According to PBEsol, PdNiGe2 in P2_1/m (+3% equibiaxial strain in (001)) has a length of lattice vector a of 5.726 angstrom, a cell length b of 3.590 angstrom, a c-axis lattice parameter of 5.774 angstrom, a crystallographic density D_x of 8.684 g/cm³, an average distance from each atom to its closest neighbor of 2.404 angstrom and a distance from nickel to the closest atom in its first coordination shell of 2.338 angstrom.
At the PBE level, InAlAsSb in R3m (-2.4% equibiaxial strain in (0001)) (remark: without LO-TO splitting) shows a highest-frequency Γ mode without LO–TO splitting of 338 cm⁻¹.
At the PBE level, rock salt silver monochloride in Fm-3m (+1% equibiaxial strain in (001)) shows an average electron effective mass of 0.27 m_e. When unstrained AgCl (Fm-3m) is measured, the electron mass is 0.302 m_e.
According to PET-OMat-S (machine-learned potential), K5AgSe3 in P-62m (-1.5% equibiaxial strain in (0001)) has a mean atomic volume of 36.7 Å³/atom.
At the PBE level, hafnium monosilicide (HfSi) in Cmmm shows a mean atomic volume of 17.7 Å³/atom. In the lab, HfSi (Pnma) shows a volume of 16.97 Å³/atom (diffraction).
At the r2SCAN+rVV10 level, Ga4B2N3P3 in P3m1 shows a calculated band-gap energy of 0.00 eV.
At the PBE level, Te in P3121 shows an elastic tensor component C44 of 55.83 GPa, a Poisson's ratio (Hill) of 0.263, a speed of sound (longitudinal, polycrystalline) of 3.623 km/s, a v_t (polycrystal) of 2.055 km/s and a θ_D^el of 210.0 K. Experimentally, it has a C44 of 30.9 GPa (at room temperature, on a single crystal), a Poisson's ratio of 0.33 (hexagonal), a longitudinal speed of sound of 2610 m/s (hexagonal, 293 K), a transverse speed of sound of 1.41 km/s (polycrystal, 98% dense, ultrasonic pulse-echo) and a Debye temperature of 153 K (low-temperature value).
According to r2SCAN, LaYAl2O6 in I-42m (-4.5% [001] uniaxial strain, lateral dimensions fixed) has an average electron effective mass of 0.60 m_e.
At the PBEsol level, 27R-carborundum in R3m shows a length of lattice vector a of 3.080 angstrom, a c-axis lattice parameter of 68.03 angstrom, a crystallographic density D_x of 3.216 g/cm³, an average distance from each atom to its closest neighbor of 1.886 angstrom and a closest interatomic contact involving silicon of 1.885 angstrom. Experiment gives it a = 3.073, c = 67.86 Å (27R) and a density of 3.21 g/cm³ (27R).
At the PBEsol level, double perovskite dicesium sodium yttrium hexachloride (at a pressure of 1.5 GPa) shows an average electron effective mass of 1.19 m_e.
At the EAM (force field) level, WMo in C2/m (uniaxial strain ε = +1.5% along [010]) shows a mean atomic volume of 15.9 Å³/atom.
At the PBE level, Hf3Zr3N4 in C2/m (uniaxial strain ε = -1.5% along [001]) shows a mean atomic volume of 14.2 Å³/atom.
At the PET-MAD-S 1.6 (machine-learned potential) level, divanadium nitride (V2N) in I4_1/amd shows a VRH shear modulus G of 104.8 GPa, an aggregate Young's modulus Y (VRH) of 274.7 GPa, an elastic tensor component C11 of 486.8 GPa, an elastic tensor component C12 of 190.9 GPa, an elastic tensor component C13 of 124.1 GPa and an elastic tensor component C33 of 365.5 GPa.
At the PBE+D3(BJ) level, Ga4N3P in Imm2 shows a formation enthalpy of -0.06 eV per atom.
At the PET-OMat-S (machine-learned potential) level, KCuNbN2 in P-4m2 shows a VRH shear modulus G of 20.16 GPa, an aggregate Young's modulus Y (VRH) of 53.86 GPa, an elastic tensor component C11 of 110.5 GPa, an elastic tensor component C12 of 68.81 GPa, an elastic tensor component C13 of 19.53 GPa and an elastic tensor component C33 of 79.81 GPa.
At the PET-MAD-S 1.6 (machine-learned potential) level, fluorite cadmium difluoride shows a mean atomic volume of 13.0 Å³/atom. As measured, it has a volume of 13.03 Å³/atom (diffraction).
At the LDA level, InSbSe3 in R3m shows a formation enthalpy of -0.38 eV per atom.
At the r2SCAN level, VRuSi in F-43m shows a formation enthalpy of -0.30 eV per atom.
According to PBE, akimotoite (magnesium metasilicate) ((0001)-plane biaxial strain: -3%, cell clamped out of plane) has an average distance from each atom to its closest neighbor of 1.800 angstrom, a distance from silicon to the closest atom in its first coordination shell of 1.758 angstrom and a maximum distance from Si to its first-shell neighbors of 1.823 angstrom.
At the PET-MAD-S 1.6 (machine-learned potential) level, In2GaP3 in P3m1 shows a formation enthalpy of -0.39 eV per atom.
At the PBE level, MgCd2ZnO4 in P3m1 shows a formation enthalpy of -1.46 eV per atom.
At the PBEsol level, Zn2SSe in P3m1 (+3% biaxial strain in the (0001) plane) shows a wavenumber of the lowest-lying optical phonon at the Brillouin zone centre (negative if imaginary) of 39.07 cm⁻¹, a one-third of the trace of the high-frequency dielectric tensor of 6.807 and a direction-averaged n(0) of 2.609.
According to MACE-MPA-0 (machine-learned potential), RuFeTe4 in P2/m has a formation enthalpy of -0.26 eV per atom.
According to r2SCAN+rVV10, WMoTeSe3 in P1 (uniaxial strain ε = +2% along [001]) has a hole conductivity effective mass (directional harmonic mean) of 0.959 m_e, an E(ε) − E(0) of 4.386 meV per atom and a longitudinal stress in uniaxial tension (+) or compression (−) of 3.128 GPa.
At the LAK level, AgS in C2/c shows a calculated band-gap energy of 0.00 eV.
According to PBE, NaCl-type barium monoselenide (at a pressure of 0.5 GPa) has a calculated minimum direct energy gap of 2.173 eV. When BaSe (NaCl type, Fm-3m) at ambient pressure is measured, the smallest direct gap is 3.66 eV (single crystal, 2 K, direct gap at X point).
At the LDA level, Al2PAs in R3m shows an elastic tensor component C33 of 155.9 GPa, an elastic tensor component C44 of 38.54 GPa, a Poisson's ratio (Hill) of 0.268, a theoretical Vickers hardness (H_v, empirical model) of 6.603 GPa, a speed of sound (longitudinal, polycrystalline) of 6.672 km/s and a v_t (polycrystal) of 3.755 km/s.
According to LDA, Ta2O5 in Cmmm has a wavenumber of the lowest-lying optical phonon at the Brillouin zone centre (negative if imaginary) of 18.50 cm⁻¹.
According to LDA+U, HfSiN2O in P2_1 has a hole conductivity effective mass (directional harmonic mean) of 3.066 m_e.
At the TPSS level, InAlSb2 in Amm2 (remark: doubtful: it includes the strain energy of another functional's geometry) shows a formation enthalpy of 0.08 eV per atom.
At the rigid-ion Morse (force field) level, Ba2TiSnO6 in Fm-3m (+2.4% equibiaxial strain in (001)) shows a mean atomic volume of 13.7 Å³/atom.
At the LDA level, Al2SeS in P-6m2 shows an average electron effective mass of 0.79 m_e.